{"compound": "orthorhombic MgAl2SiN4", "space_group": "Pmn21", "system": "temperature: 300", "method": "Boltzmann equation in the hybrid HSE06", "mean lattice thermal conductivity at 300 K by the Boltzmann equation in HSE06 [W/(m K)]": 102.57, "lattice thermal conductivity in its worst direction at 300 K by the Boltzmann equation in HSE06 [W/(m K)]": 100.33, "ratio of the best direction's lattice thermal conductivity to the worst's at 300 K by the Boltzmann equation in HSE06": 1.05, "mean width of the phonons, as a share of their frequency, at 300 K by the Boltzmann equation in HSE06 [%]": 0.30, "share of the lattice thermal conductivity that is tunnelling between modes at 300 K by the Boltzmann equation in HSE06 [%]": 0.00}
{"compound": "monoclinic ZnSnNb2O8", "space_group": "C2/c", "system": "temperature: 300, grain: 20", "method": "Boltzmann equation in the hybrid HSE06", "mean lattice thermal conductivity at 300 K by the Boltzmann equation in HSE06 [W/(m K)]": 4.48, "lattice thermal conductivity in its worst direction at 300 K by the Boltzmann equation in HSE06 [W/(m K)]": 3.09, "ratio of the best direction's lattice thermal conductivity to the worst's at 300 K by the Boltzmann equation in HSE06": 1.99, "mean width of the phonons, as a share of their frequency, at 300 K by the Boltzmann equation in HSE06 [%]": 2.25, "share of the lattice thermal conductivity that is tunnelling between modes at 300 K by the Boltzmann equation in HSE06 [%]": 14.43, "mean lattice thermal conductivity in HSE06 at 300 K in grains of 20 nm [W/(m K)]": 2.56}
{"compound": "monoclinic Sr2CaWO6", "system": "temperature: 300", "method": "Boltzmann equation in the hybrid HSE06", "mean lattice thermal conductivity at 300 K by the Boltzmann equation in HSE06 [W/(m K)]": 2.60, "lattice thermal conductivity in its worst direction at 300 K by the Boltzmann equation in HSE06 [W/(m K)]": 2.42, "ratio of the best direction's lattice thermal conductivity to the worst's at 300 K by the Boltzmann equation in HSE06": 1.16, "mean width of the phonons, as a share of their frequency, at 300 K by the Boltzmann equation in HSE06 [%]": 3.41, "share of the lattice thermal conductivity that is tunnelling between modes at 300 K by the Boltzmann equation in HSE06 [%]": 15.75}
{"compound": "monoclinic Ca2V3O8", "space_group": "C2/m", "system": "temperature: 300", "method": "Boltzmann equation in the hybrid HSE06", "remark": "without scattering by spins, k-mesh untested", "mean lattice thermal conductivity at 300 K by the Boltzmann equation in HSE06 [W/(m K)]": 5.12, "lattice thermal conductivity in its worst direction at 300 K by the Boltzmann equation in HSE06 [W/(m K)]": 4.72, "ratio of the best direction's lattice thermal conductivity to the worst's at 300 K by the Boltzmann equation in HSE06": 1.21}
{"compound": "rhombohedral HgInAsSe", "space_group": "R3m", "system": "temperature: 300", "method": "Boltzmann equation in the hybrid HSE06", "mean lattice thermal conductivity at 300 K by the Boltzmann equation in HSE06 [W/(m K)]": 2.20, "lattice thermal conductivity in its worst direction at 300 K by the Boltzmann equation in HSE06 [W/(m K)]": 1.67, "ratio of the best direction's lattice thermal conductivity to the worst's at 300 K by the Boltzmann equation in HSE06": 1.48, "mean width of the phonons, as a share of their frequency, at 300 K by the Boltzmann equation in HSE06 [%]": 3.80, "share of the lattice thermal conductivity that is tunnelling between modes at 300 K by the Boltzmann equation in HSE06 [%]": 3.00}
{"compound": "γ-dicalcium silicate", "space_group": "Pnma", "system": "temperature: 300", "method": "Boltzmann equation in the hybrid HSE06", "mean lattice thermal conductivity at 300 K by the Boltzmann equation in HSE06 [W/(m K)]": 6.87, "lattice thermal conductivity in its worst direction at 300 K by the Boltzmann equation in HSE06 [W/(m K)]": 4.98, "ratio of the best direction's lattice thermal conductivity to the worst's at 300 K by the Boltzmann equation in HSE06": 1.65, "mean width of the phonons, as a share of their frequency, at 300 K by the Boltzmann equation in HSE06 [%]": 1.48, "share of the lattice thermal conductivity that is tunnelling between modes at 300 K by the Boltzmann equation in HSE06 [%]": 6.03}
{"compound": "Sb2S3", "space_group": "P21/c", "system": "temperature: 300", "experiment": "Sb2S3 (Pnma): thermal conductivity = 1.3 W/(m K) (300 K)", "method": "Boltzmann equation in the hybrid HSE06+D3", "remark": "relaxed again to a volume 8% smaller than its try's", "mean lattice thermal conductivity at 300 K by the Boltzmann equation in HSE06 [W/(m K)]": 2.25, "lattice thermal conductivity in its worst direction at 300 K by the Boltzmann equation in HSE06 [W/(m K)]": 1.05, "ratio of the best direction's lattice thermal conductivity to the worst's at 300 K by the Boltzmann equation in HSE06": 3.09, "mean width of the phonons, as a share of their frequency, at 300 K by the Boltzmann equation in HSE06 [%]": 1.85, "share of the lattice thermal conductivity that is tunnelling between modes at 300 K by the Boltzmann equation in HSE06 [%]": 6.20}
{"compound": "orthorhombic copper zinc silicon sulfide", "space_group": "Pmn21", "system": "temperature: 300", "method": "Boltzmann equation in the hybrid HSE06", "mean lattice thermal conductivity at 300 K by the Boltzmann equation in HSE06 [W/(m K)]": 6.21, "lattice thermal conductivity in its worst direction at 300 K by the Boltzmann equation in HSE06 [W/(m K)]": 5.24, "ratio of the best direction's lattice thermal conductivity to the worst's at 300 K by the Boltzmann equation in HSE06": 1.31, "mean width of the phonons, as a share of their frequency, at 300 K by the Boltzmann equation in HSE06 [%]": 2.64, "share of the lattice thermal conductivity that is tunnelling between modes at 300 K by the Boltzmann equation in HSE06 [%]": 2.50}
{"compound": "orthorhombic Zn2PN3", "space_group": "Cmc21", "system": "temperature: 300", "method": "Boltzmann equation in the hybrid HSE06", "mean lattice thermal conductivity at 300 K by the Boltzmann equation in HSE06 [W/(m K)]": 29.36, "lattice thermal conductivity in its worst direction at 300 K by the Boltzmann equation in HSE06 [W/(m K)]": 26.46, "ratio of the best direction's lattice thermal conductivity to the worst's at 300 K by the Boltzmann equation in HSE06": 1.23, "mean width of the phonons, as a share of their frequency, at 300 K by the Boltzmann equation in HSE06 [%]": 1.07, "share of the lattice thermal conductivity that is tunnelling between modes at 300 K by the Boltzmann equation in HSE06 [%]": 0.65}
{"compound": "triclinic Gd3CuO6", "space_group": "P-1", "system": "temperature: 300", "method": "Boltzmann equation in the hybrid HSE06", "remark": "without scattering by spins", "mean lattice thermal conductivity at 300 K by the Boltzmann equation in HSE06 [W/(m K)]": 3.68, "lattice thermal conductivity in its worst direction at 300 K by the Boltzmann equation in HSE06 [W/(m K)]": 3.09, "ratio of the best direction's lattice thermal conductivity to the worst's at 300 K by the Boltzmann equation in HSE06": 1.32}
{"compound": "orthorhombic In5As3S3", "space_group": "Pmm2", "system": "temperature: 300", "method": "Boltzmann equation in the hybrid HSE06", "mean lattice thermal conductivity at 300 K by the Boltzmann equation in HSE06 [W/(m K)]": 5.92, "lattice thermal conductivity in its worst direction at 300 K by the Boltzmann equation in HSE06 [W/(m K)]": 3.31, "ratio of the best direction's lattice thermal conductivity to the worst's at 300 K by the Boltzmann equation in HSE06": 2.62, "mean width of the phonons, as a share of their frequency, at 300 K by the Boltzmann equation in HSE06 [%]": 1.63, "share of the lattice thermal conductivity that is tunnelling between modes at 300 K by the Boltzmann equation in HSE06 [%]": 1.97}
{"compound": "BaLaSmCuO5", "space_group": "Cmmm", "system": "temperature: 300", "method": "Boltzmann equation in the hybrid HSE06", "remark": "without scattering by spins", "mean lattice thermal conductivity at 300 K by the Boltzmann equation in HSE06 [W/(m K)]": 2.56, "lattice thermal conductivity in its worst direction at 300 K by the Boltzmann equation in HSE06 [W/(m K)]": 2.30, "ratio of the best direction's lattice thermal conductivity to the worst's at 300 K by the Boltzmann equation in HSE06": 1.28}
{"compound": "orthorhombic Sr2Sc2O5", "space_group": "Pbam", "system": "temperature: 300", "method": "Boltzmann equation in the hybrid HSE06", "mean lattice thermal conductivity at 300 K by the Boltzmann equation in HSE06 [W/(m K)]": 2.55, "lattice thermal conductivity in its worst direction at 300 K by the Boltzmann equation in HSE06 [W/(m K)]": 2.35, "ratio of the best direction's lattice thermal conductivity to the worst's at 300 K by the Boltzmann equation in HSE06": 1.13, "mean width of the phonons, as a share of their frequency, at 300 K by the Boltzmann equation in HSE06 [%]": 6.07, "share of the lattice thermal conductivity that is tunnelling between modes at 300 K by the Boltzmann equation in HSE06 [%]": 26.36}
{"compound": "Sc2O2Se", "space_group": "P-3m1", "system": "temperature: 300", "method": "Boltzmann equation in the hybrid HSE06", "mean lattice thermal conductivity at 300 K by the Boltzmann equation in HSE06 [W/(m K)]": 11.66, "lattice thermal conductivity in HSE06 at 300 K in the worst direction [W/(m K)]": 10.26, "ratio of the best direction's lattice thermal conductivity to the worst's at 300 K by the Boltzmann equation in HSE06": 1.20, "mean width of the phonons, as a share of their frequency, at 300 K by the Boltzmann equation in HSE06 [%]": 1.50, "share of the lattice thermal conductivity that is tunnelling between modes at 300 K by the Boltzmann equation in HSE06 [%]": 1.40}
{"compound": "NiAsO3", "space_group": "P-31m", "system": "temperature: 300", "method": "Boltzmann equation in the hybrid HSE06", "remark": "without scattering by spins", "mean lattice thermal conductivity at 300 K by the Boltzmann equation in HSE06 [W/(m K)]": 17.80, "lattice thermal conductivity in its worst direction at 300 K by the Boltzmann equation in HSE06 [W/(m K)]": 15.27, "ratio of the best direction's lattice thermal conductivity to the worst's at 300 K by the Boltzmann equation in HSE06": 1.25}
{"compound": "ZnTe", "space_group": "F-43m", "system": "temperature: 300", "experiment": "thermal conductivity = 18 W/(m K) (300 K)", "method": "Boltzmann equation in the hybrid HSE06", "mean lattice thermal conductivity at 300 K by the Boltzmann equation in HSE06 [W/(m K)]": 17.26, "lattice thermal conductivity in its worst direction at 300 K by the Boltzmann equation in HSE06 [W/(m K)]": 17.26, "ratio of the best direction's lattice thermal conductivity to the worst's at 300 K by the Boltzmann equation in HSE06": 1.00, "mean width of the phonons, as a share of their frequency, at 300 K by the Boltzmann equation in HSE06 [%]": 0.99}
{"compound": "tetragonal Sr2HfO4", "space_group": "P42/ncm", "system": "temperature: 300", "method": "Boltzmann equation in the hybrid HSE06", "mean lattice thermal conductivity at 300 K by the Boltzmann equation in HSE06 [W/(m K)]": 2.24, "lattice thermal conductivity in its worst direction at 300 K by the Boltzmann equation in HSE06 [W/(m K)]": 1.37, "ratio of the best direction's lattice thermal conductivity to the worst's at 300 K by the Boltzmann equation in HSE06": 1.94, "mean width of the phonons, as a share of their frequency, at 300 K by the Boltzmann equation in HSE06 [%]": 4.96, "share of the lattice thermal conductivity that is tunnelling between modes at 300 K by the Boltzmann equation in HSE06 [%]": 28.77}
{"compound": "CaMg2Ga2N4", "space_group": "P42/m", "system": "temperature: 300", "method": "Boltzmann equation in the hybrid HSE06", "mean lattice thermal conductivity at 300 K by the Boltzmann equation in HSE06 [W/(m K)]": 5.76, "lattice thermal conductivity in its worst direction at 300 K by the Boltzmann equation in HSE06 [W/(m K)]": 3.69, "ratio of the best direction's lattice thermal conductivity to the worst's at 300 K by the Boltzmann equation in HSE06": 2.68, "mean width of the phonons, as a share of their frequency, in HSE06 at 300 K [%]": 1.8, "share of the lattice thermal conductivity that is tunnelling between modes in HSE06 at 300 K [%]": 7.00}
{"compound": "chalcopyrite-type zinc germanium phosphide", "system": "temperature: 300", "experiment": "thermal conductivity = 0.35 W/(cm K) (chalcopyrite, single crystal)", "method": "Boltzmann equation in the hybrid HSE06", "mean lattice thermal conductivity at 300 K by the Boltzmann equation in HSE06 [W/(m K)]": 40.76, "lattice thermal conductivity in its worst direction at 300 K by the Boltzmann equation in HSE06 [W/(m K)]": 40.20, "ratio of the best direction's lattice thermal conductivity to the worst's at 300 K by the Boltzmann equation in HSE06": 1.04, "mean width of the phonons, as a share of their frequency, at 300 K by the Boltzmann equation in HSE06 [%]": 0.70, "share of the lattice thermal conductivity that is tunnelling between modes at 300 K by the Boltzmann equation in HSE06 [%]": 0.00}
{"compound": "orthorhombic nickel selenate", "space_group": "Cmcm", "system": "temperature: 300", "method": "Boltzmann equation in the hybrid HSE06", "remark": "without scattering by spins", "mean lattice thermal conductivity at 300 K by the Boltzmann equation in HSE06 [W/(m K)]": 8.02, "lattice thermal conductivity in its worst direction at 300 K by the Boltzmann equation in HSE06 [W/(m K)]": 6.55, "ratio of the best direction's lattice thermal conductivity to the worst's at 300 K by the Boltzmann equation in HSE06": 1.45}
{"compound": "2H ε-gallium selenide", "system": "temperature: 300", "experiment": "thermal conductivity = 16.2 W/(m K) (single crystal, in the basal plane, 300 K, read from curves of Guseinov & Rasulov 1966)", "method": "Boltzmann equation in the hybrid HSE06+D3", "mean lattice thermal conductivity at 300 K by the Boltzmann equation in HSE06 [W/(m K)]": 16.89, "lattice thermal conductivity in its worst direction at 300 K by the Boltzmann equation in HSE06 [W/(m K)]": 2.63, "ratio of the best direction's lattice thermal conductivity to the worst's at 300 K by the Boltzmann equation in HSE06": 9.13, "mean width of the phonons, as a share of their frequency, at 300 K by the Boltzmann equation in HSE06 [%]": 0.71, "share of the lattice thermal conductivity that is tunnelling between modes at 300 K by the Boltzmann equation in HSE06 [%]": 0.27}
{"compound": "Ca4OF6", "space_group": "P42/nmc", "system": "temperature: 300", "method": "Boltzmann equation in the hybrid HSE06", "mean lattice thermal conductivity at 300 K by the Boltzmann equation in HSE06 [W/(m K)]": 4.56, "lattice thermal conductivity in its worst direction at 300 K by the Boltzmann equation in HSE06 [W/(m K)]": 4.40, "ratio of the best direction's lattice thermal conductivity to the worst's at 300 K by the Boltzmann equation in HSE06": 1.06, "mean width of the phonons, as a share of their frequency, at 300 K by the Boltzmann equation in HSE06 [%]": 2.75, "share of the lattice thermal conductivity that is tunnelling between modes at 300 K by the Boltzmann equation in HSE06 [%]": 16.52}
{"compound": "CuNbO3F", "space_group": "P-1", "system": "temperature: 300", "method": "Boltzmann equation in the hybrid HSE06", "remark": "without scattering by spins", "mean lattice thermal conductivity at 300 K by the Boltzmann equation in HSE06 [W/(m K)]": 5.47, "lattice thermal conductivity in its worst direction at 300 K by the Boltzmann equation in HSE06 [W/(m K)]": 2.38, "ratio of the best direction's lattice thermal conductivity to the worst's at 300 K by the Boltzmann equation in HSE06": 3.07}
{"compound": "SrNb8O14", "space_group": "Pbam", "system": "temperature: 300", "method": "Boltzmann equation in the hybrid HSE06", "mean lattice thermal conductivity at 300 K by the Boltzmann equation in HSE06 [W/(m K)]": 3.75, "lattice thermal conductivity in its worst direction at 300 K by the Boltzmann equation in HSE06 [W/(m K)]": 2.81, "ratio of the best direction's lattice thermal conductivity to the worst's at 300 K by the Boltzmann equation in HSE06": 1.83, "mean width of the phonons, as a share of their frequency, at 300 K by the Boltzmann equation in HSE06 [%]": 1.69, "share of the lattice thermal conductivity that is tunnelling between modes at 300 K by the Boltzmann equation in HSE06 [%]": 14.65}